| Formula | Symmetry | Case | Functional | Remark | Result | experimental value |
|---|---|---|---|---|---|---|
| alpha-Ga2O3 | R-3c | -3% biaxial strain in the (0001) plane | optB88-vdW | - | electron effective mass 0.25 m_0 | Ga2O3 (alpha (corundum, rhombohedral), R-3c): electron mass = 0.297 m_e (film, in the basal plane, infrared ellipsometry) |
| monoclinic ordered In0.125Al0.875N | Pm, no. 6 | - | PBEsol | - | calculated VBM–CBM gap 2.7 eV | - |
| alpha-quartz silica | P3_221, no. 154 | +3% strain applied along the [1-100] axis | r2SCAN | - | calculated direct band gap 6.761 eV | unstrained SiO2 (P42/mnm): optical gap = 8.75 eV (single crystal, 290 K, optical absorption threshold) |
| GaAlPSb | Pmm2 | - | revPBE | - | calculated VBM–CBM gap 0.4 eV | - |
| Sn6C5Ge | P3m1 | - | LDA | doubtful: it includes the strain energy of another functional's geometry | E_f 0.8 eV atom⁻¹ | - |
| β-MnO2 | P42/mnm | - | PBE | not the ground state | net magnetic moment μ 1.0 μB/atom | - |
| tetragonal FeCo2Ni3 | P4mm, no. 99 | - | vdW-DF | - | average DOS within approximately ±0.2 eV of the Fermi level 1.069 states/eV per atom; near-EF spin polarization -67.42 %; max. atomic spin moment ms 2.525 μB | - |
| orthorhombic GeSi2O6 | C222, no. 21 | +3% strain applied along the [001] axis | PBEsol | - | energy relative to the unstrained structure 3.223 meV/atom; applied uniaxial stress (σ > 0 for tension) 2.504 GPa | - |
| trigonal Al3NPSb | P3m1, no. 156 | - | PET-MAD-S 1.6 (machine-learned potential) | - | mean atomic volume 19 Å^3/atom | - |
| tetragonal ordered GeSe0.75Te0.25 | P4mm, no. 99 | - | LDA | - | electron effective mass 0.20 m_0 | - |
| TiO2 | P42/nmc | - | revPBE | - | E_f -2.8 eV atom⁻¹ | TiO2 (rutile, P42/mnm): formation enthalpy = -945 kJ/mol (298 K) |
| rhombohedral silver indium telluride | R-3m, no. 166 | - | PBEsol | - | density 7.616 g/cm^3; average nearest-neighbor distance ⟨dNN⟩ 2.939 Å; length of lattice vector a 4.205 Å; c-axis length 20.41 Å; mean distance d_avg of the 6 nearest atoms from the In site 3.017 Å | AgInTe2 (chalcopyrite, I-42d): density = 6.08 g/cm³ |
| orthorhombic silver chromate | Cmcm, no. 63 | - | r2SCAN | - | mean atomic volume 14 Å^3/atom | Ag2CrO4 (Pnma): volume = 13.99 Å³/atom (diffraction) |
| cubic perovskite CsCdF3 | Pm-3m | +2% biaxial strain in the (001) plane, other dimensions held | HSE06@PBE | - | calculated direct band gap 6.483 eV | - |
| monoclinic Na4AuBiS4 | C2/m, no. 12 | -3.6% strain applied along the [010] axis | PBEsol | - | length of lattice vector a 13.97 Å; cell length b 3.729 Å; c-axis length 11.28 Å; density 4.393 g/cm^3; average nearest-neighbor distance ⟨dNN⟩ 2.642 Å; shortest Bi–X distance (X in the first shell) 2.753 Å | - |
| Mn6PtNiN2 | P4/mmm | - | PET-OMat-S (machine-learned potential) | - | mean atomic volume 12 Å^3/atom | - |